Computed values

We ran SevenNet-l3i5+D3(BJ) (machine-learned potential) on InBNP (R3m, #160) and found that its average volume per atom is 14 Å^3/atom. When stannite Cu2CdSnSe4 (I-42m) is calculated with PET-OMat-S+D3(BJ) (machine-learned potential), the average volume per atom is 24 Å^3/atom. Experiment gives it a volume of 24.26 Å³/atom (diffraction).